Cd$_2$AsI (I$\bar{4}$2d, tetragonal)
functional: HSE06
cell length a: 6.513 Å
c-axis lattice parameter: 12.99 Å
D$_{calc}$: 5.145 g/cc
average nearest-neighbor distance: 2.707 Å
shortest bond length from I to its first coordination sphere: 3.122 Å
maximum first-shell I–neighbour separation r$_{max}$: 3.122 Å

ZnPSeS$_2$ (C2/m, monoclinic)
functional: r²SCAN+D3(BJ)
lowest optical phonon frequency at Γ (imaginary shown as negative): 52.28 cm^-1

Ca4Te3O (Pm-3m)
functional: PBEsol
B$_0$: 45 GPa

Sr$_4$AsSbBr$_2$ (P2/m, monoclinic)
functional: optB88-vdW
E$_{form}$: -1.9 eV/atom

Ca$_2$AgAuP$_2$ (C2/m, monoclinic)
functional: HSE06
mean atomic volume: 21 Å³/atom

ordered Ga$_{0.4}$Al$_{0.6}$N (R3m, rhombohedral)
functional: MACE-MPA-0 (machine-learned potential)
remark: without LO-TO splitting
maximum zone-center phonon frequency (no LO-TO splitting): 817 cm^-1

Ba4MgTe5 (R-3m)
functional: r²SCAN
E$_{form}$: -1.8 eV/atom

zircon-type ScVO$_4$ (I4$_1$/amd, tetragonal)
functional: HSE06
computed lowest direct band-gap energy E$_{dir}$: 4.135 eV
expt.: optical gap 3.49 eV (77 K, lowest band of the luminescence excitation spectrum)

SBr (Aea2, orthorhombic), P = 2 GPa
functional: r²SCAN+D3(BJ)
remark: without LO-TO splitting
maximum zone-center phonon frequency (no LO-TO splitting): 566 cm^-1

Pb$_2$SnZnTe$_4$ (Pm, monoclinic)
functional: optB88-vdW
E$_{form}$: -0.2 eV/atom

Y$_2$AgSn (Fm$\bar{3}$m, cubic)
functional: r²SCAN
electronic DOS in a window of about ±0.2 eV centered on the Fermi energy: 0.858 states/eV per atom
average Fermi velocity: 2.699 10⁵ m/s
Drude plasma energy ħω_p averaged over directions: 3.042 eV
orientation-averaged ρλ product: 21.08 10⁻¹⁶ Ω m²

KICl$_2$ (P6$_3$/mmc, hexagonal)
functional: r²SCAN
remark: without LO-TO splitting
maximum zone-center phonon frequency (no LO-TO splitting): 281 cm^-1

D03 Mg$_3$Y (Fm$\bar{3}$m, cubic)
functional: PET-OMAD-S (machine-learned potential)
G$_{VRH}$: 23.36 GPa
VRH-averaged elastic modulus E: 58.40 GPa
elastic stiffness constant C$_{11}$: 52.91 GPa
elastic stiffness constant C$_{12}$: 31.94 GPa
elastic stiffness constant C$_{44}$: 39.61 GPa
Poisson's ratio from the Hill-averaged bulk and shear moduli: 0.250

InAlS$_3$ (Cmc2$_1$, orthorhombic)
functional: HSE06+D3(BJ)
computed energy gap: 3.1 eV

TiAl (P4/mmm)
functional: LDA
remark: doubtful: it includes the strain energy of another functional's geometry
E$_{form}$: -0.1 eV/atom
expt.: TiAl (δ): formation enthalpy -73.9 kJ/mol

RbReCl$_6$ (R$\bar{3}$, rhombohedral), +1% (10$\bar{1}$0) biaxial strain, out-of-plane dimension fixed
functional: PBEsol
net spin moment: 0.2 μB/atom

Ba2TcH7 (Cm), +2.25% shear strain between [001] and [010]
functional: HSE06
computed lowest direct band-gap energy E$_{dir}$: 2.849 eV
strain energy: 0.212 meV per atom
τ: 0.212 GPa

Zn2HfO4 (C2/m), -0.5% biaxial strain in the (010) plane
functional: PBEsol
computed lowest direct band-gap energy E$_{dir}$: 2.750 eV

AgSc$_2$In (P4/mmm, tetragonal), in the unit cell of MgSc$_2$In
functional: r²SCAN
lowest optical phonon frequency at Γ (imaginary shown as negative): 70.75 cm^-1

WMoIrAl (Pmmm, orthorhombic)
functional: PET-OMat-S (machine-learned potential)
B$_0$: 245 GPa

CuAgB$_2$S$_2$Se$_2$ (C2, monoclinic), (010)-plane biaxial strain: +0.8%
functional: LDA
strain energy: 0.797 meV per atom
avg. in-plane stress (+ = tension): 1.001 GPa

Cd2Hg2ZnSe5 (R3m)
functional: PBEsol
E$_{form}$: -0.4 eV/atom

ordered HgS$_{0.8}$Se$_{0.2}$ (I4/mmm, tetragonal)
functional: PET-OMAD-S (machine-learned potential)
lowest optical phonon frequency at Γ (imaginary shown as negative): 27.08 cm^-1

HfCu$_3$Se$_3$S (R3m, rhombohedral)
functional: r²SCAN
D$_{calc}$: 5.867 g/cc
average nearest-neighbor distance: 2.409 Å
cell length a: 7.993 Å
c-axis lattice parameter: 9.793 Å
mean separation ⟨d⟩ between sulfur and its 4 closest neighbors: 2.359 Å
mean separation ⟨d⟩ between selenium and its 4 closest neighbors: 2.501 Å